Calculated properties

LaPd2Ga2 [P4/nmm], (100) surface, 8.8 Å film | r2SCAN meta-GGA | workfunction 3.9 eV
rhombohedral ordered Ga0.75Al0.25N [R3m], point defect C_N (site 4 of 4), substituted fraction x = 1/16 | DFT (PBEsol) (remark: doubtful) | net magnetic moment of the simulation cell (spin only) 0.465 Bohr magnetons | highest spin moment of any atom 0.189 Bohr magnetons
gallium-III(1 1 0) slab, 10.0 Å thick film | MVS (remark: doubtful: the run may have ended in a false, metastable or unconverged electronic or spin state) | workfunction 4.4 eV [lab value: Ga (Cmce): work function = 4.32 eV (polycrystal, photoelectric effect)]
tetragonal TiGeO4(1 0 0) slab [I-4m2], 5.6 Å thick film | HSE06 hybrid DFT | calculated bandgap 4.0 eV
cubic barium calcium tungstate(1 1 0) slab, 11.8 Å thick film | DFT-LDA (remark: doubtful: it includes the strain energy of another functional's geometry) | E_surf 1.1 J/m²
tetragonal Au2YMg [P4/mmm] | MACE-MPA-0 (machine-learned potential) | volume 21 Å³/atom
cubic Pd7Fe [Fm-3m], point defect N_i⁰, 32-atom host supercell | DFT (PBEsol) | average DOS within approximately ±0.4 eV of the Fermi level 1.205 states/eV per atom | near-EF spin polarization -27.58 % | net magnetic moment of the simulation cell (spin only) 19.83 Bohr magnetons | highest spin moment of any atom 3.386 Bohr magnetons
cubic TiZrBa2O6 [Fm-3m], point defect La_Zr, substituted fraction x = 1/4 | DFT (PBEsol) | highest spin moment of any atom 0.098 Bohr magnetons
tetragonal NiTi2B2 [P4/mbm], point defect Co_Ni, substituted fraction x = 1/8 | DFT (PBEsol) | energy of substitution -0.2 eV
BaMgSnAs2 [Cmc21], (100) surface, 9.1 Å film | r2SCAN meta-GGA | valence band maximum below the vacuum level 3.2 eV
orthorhombic tin monosulfide (SnS) [P212121], (0 0 1)-oriented surface, 8.3 Å thick film | SevenNet-0 (machine-learned potential) | E_surf 0.1 J/m²
hexagonal ZnCoZr(10-10) slab [P-62m], 11.7 Å thick film | MVS | average DOS within approximately ±0.2 eV of the Fermi level 0.794 states/eV per atom
hexagonal Mo3ZrHf2N6(10-10) slab [P-62m], 4.4 Å thick film | r2SCAN meta-GGA | workfunction 4.0 eV
orthorhombic GaTi3O(1 1 0) slab [Cmcm], 8.9 Å thick film | HSE06 hybrid DFT | calculated bandgap 0.0 eV [lab value: bulk GaTi3O (Cmcm): band gap = 0 eV (metallic, no gap)]
tetragonal AlTlAg2S4 [I-4] | HSE06 hybrid DFT | calculated E_gap (HOMO-LUMO) 1.573 eV
tetragonal Al3Cr [I4/mmm] | r²SCAN+rVV10 | average DOS within approximately ±0.4 eV of the Fermi level 0.284 states/eV per atom | highest spin moment of any atom 2.837 Bohr magnetons
rhombohedral AuPd2Sr2Ba2 [R3m] | PET-OMAD-S (machine-learned potential) | bulk modulus 32 GPa
TaSi2 [P3112], Ge substituting for Ta, 1 in 9 | r²SCAN+SOC (remark: doubtful: the average over energy may be far from the value at the Fermi level itself, and can even change the other way) | average DOS within approximately ±0.4 eV of the Fermi level 0.279 states/eV per atom
Ni2Pt, (010) film, roughly 11 Å in thickness, outermost Ni sites occupied by Co | HISS | workfunction 4.9 eV
monoclinic Zn5SSe2Te2 [Cm] | SOGGA (remark: doubtful) | orientationally averaged effective hole mass (harmonic average) 0.206 m₀
orthorhombic ZnAuNi2(1 0 0) slab [Pmmn], 4.2 Å thick film | r2SCAN meta-GGA | workfunction 5.0 eV
monoclinic Mg6TeSe5 [C2/m] | DFT (PBEsol) | bulk modulus 61 GPa
GaTi2C MAX phase(10-10) slab [P63/mmc], 10.5 Å thick film | DFT-LDA | workfunction 3.8 eV
tetragonal GaZn2AgO4 [I-42m], point defect V_Ag⁰, 32-atom supercell, elemental reference states | vdW-DF-C09 (remark: doubtful: it includes the strain energy of another functional's geometry) | formation enthalpy 1.2 eV
Nb6NiAu [Pm-3], Pt substituting for Ni, 1 in 4 | MS-PBEl (remark: doubtful: it includes the strain energy of another functional's geometry) | energy of substitution -1.8 eV
Hf2Sb [I4/mmm], Cd substituting for Sb, 1 in 16 | vdW-DF2 (remark: doubtful: it includes the strain energy of another functional's geometry) | energy of substitution 0.9 eV
tetragonal AuCo2Zr2(1 0 0) slab [P4/mbm], 10.3 Å thick film | HSE03 | workfunction 3.6 eV
trigonal Al2LaBaGe2(11-20) slab [P-3m1], 8.6 Å thick film | r²SCAN+SOC (remark: doubtful: it includes the strain energy of another functional's geometry) | E_surf 0.9 J/m²
AlB2-type zirconium diboride [P6/mmm], point defect Pb_Zr, substituted fraction x = 1/8 | HSE06 hybrid DFT | average DOS within approximately ±0.4 eV of the Fermi level 0.122 states/eV per atom
LaYBC2 [I4mm], neutral La-on-Y antisite, 25-atom cell | HSE06 hybrid DFT | average DOS within approximately ±0.4 eV of the Fermi level 0.220 states/eV per atom
tetragonal Al4AuPd [P4/mmm] | HSE06 hybrid DFT | average DOS within approximately ±0.2 eV of the Fermi level 0.299 states/eV per atom
CdZn4Te5 [I-4], (100) surface, 19.4 Å film | r2SCAN meta-GGA | calculated bandgap 1.5 eV